Computed values

PET-OMAD-S (machine-learned potential) predicts that barium orthogermanate (I4/mmm) has a volume of 14.7 Å³/atom.
EV93 gives PbZn₃SeTe₃ (Pmm2) a mean electron mass of 0.28 m_e.
DFT (r2SCAN) gives KLaSe₂ (R3̄m) a lowest optical phonon at the zone centre (negative if imaginary) of 92.96 cm⁻¹.
HSEsol predicts that ordered PbSi₀.₂₅Ge₀.₇₅ (R3m) has a computed band gap of 0.00 eV.
rev-vdW-DF2 gives trigonal Se (P3121) (+2.25% shear strain between [0001] and [1-100]) an energy relative to the unstrained cell of 1.164 meV/atom and a shear stress of 0.662 GPa.
PBEsol+SOC gives cubic lithium antimonide (+1.2% shear strain between [110] and [001]) a computed smallest direct gap of 2.156 eV. When Li3Sb (Fm-3m) is measured, the smallest direct gap is 3.1 eV (film, optical).
DD-RSH-CAM gives HfSnS₄ (P3̄m1) a computed smallest direct gap of 2.832 eV.
PBEsol+D3(BJ) gives HSbS2 (C2/m) (+2.4% biaxial strain in the (010) plane) a volume of 19.5 Å³/atom.